{"formula": "LaOBr (lanthanum oxybromide)", "sg": "I4/mmm", "xc": "HSE06", "calculated band-gap energy [eV]": 5.67, "experimental value": "LaOBr (P4/nmm): optical gap = 5.35 eV (powder, diffuse reflectance edge)"}
{"formula": "HfY2O5", "sg": "C2/c", "xc": "HSE06", "calculated band-gap energy [eV]": 5.23}
{"formula": "Ga2Nb2GeSi", "sg": "Amm2", "xc": "r2SCAN", "calculated band-gap energy [eV]": 0.00}
{"formula": "NbInO3", "sg": "R-3", "xc": "HSE06", "calculated band-gap energy [eV]": 1.09}
{"formula": "Ti8Al15SbO40", "sg": "Pm", "xc": "HSE06", "calculated band-gap energy [eV]": 2.30}
{"formula": "Sn2Sr3Se5", "sg": "C2/m", "xc": "HSE06", "calculated band-gap energy [eV]": 2.07}
{"formula": "PtK3O4", "sg": "P4/mmm", "xc": "r2SCAN", "calculated band-gap energy [eV]": 0.98}
{"formula": "Ru7Ba8O24", "sg": "P-3m1", "xc": "HSE06", "calculated band-gap energy [eV]": 1.55}
{"formula": "Ti12Zr3PdPb16O48", "sg": "I4mm", "xc": "r2SCANh", "calculated band-gap energy [eV]": 2.23}
{"formula": "GeOsS", "sg": "Pmn2_1", "xc": "DD-r2SCANH with spin-orbit coupling", "calculated band-gap energy [eV]": 1.10}
{"formula": "Sn2Li2TeSe2", "sg": "R-3m", "xc": "HSE06 with spin-orbit coupling", "calculated band-gap energy [eV]": 0.97}
{"formula": "Pa2Pt2Y2Ce7O24", "sg": "Immm", "xc": "HSE06", "calculated band-gap energy [eV]": 1.86}